First-principles data

- orthorhombic strontium tin oxide (Pnma), (100)-oriented surface, film 8.7 angstroms in thickness: DFT (PBEsol) theoretical band-gap energy 1.24 eV [measured: SrSnO3 (Pnma): optical gap = 3.88 eV (298 K, direct allowed, undoped sample, UV-visible absorption)]
- hafnium oxysulfide (P213), (001)-oriented surface, film 5.6 angstroms in thickness: DFT (PBEsol) theoretical band-gap energy 2.59 eV
- β-NbNO, (010)-oriented surface, film 5.0 angstroms in thickness: HSE06@PBE theoretical band-gap energy 2.02 eV [measured: NbNO (P21/c): optical gap = 2.1 eV (at an unstated temperature, on a film)]
- Cd4Te3S (P-43m): PBEsol+D3(BJ) theoretical band-gap energy 0.60 eV
- Al4NAs2Sb (Pmm2): DFT-LDA theoretical band-gap energy 0.00 eV
- 3R-tungsten(IV) sulfide (R3m), 2D sheet, layer count 3: PBE+D3(BJ) theoretical band-gap energy 1.15 eV [measured: WS2 (R3m): band gap = 2.38 eV (nanostructure, 1 layer, 295 K, scanning tunnelling spectroscopy)]
- indium(II) telluride (P63/mmc), 2D sheet, layer count 2: r²SCAN+D3(BJ) theoretical band-gap energy 1.34 eV [measured: InTe (P63/mmc): band gap = 1.8 eV (film, 2 layers, scanning tunnelling spectroscopy)]
- GaAlSb2 (R3m): revPBE+D3(BJ) theoretical band-gap energy 0.55 eV
- In2Al2AsSb3 (Amm2): HSE06 hybrid DFT theoretical band-gap energy 0.56 eV
- GeSiO4 (P21212): DFT (PBEsol) theoretical band-gap energy 2.85 eV
- HPbOBr (Pnma): DFT (PBEsol) theoretical band-gap energy 3.02 eV
- ε-cobalt monosilicide, (001)-oriented surface, film 6.6 angstroms in thickness: DFT (PBE) theoretical band-gap energy 0.00 eV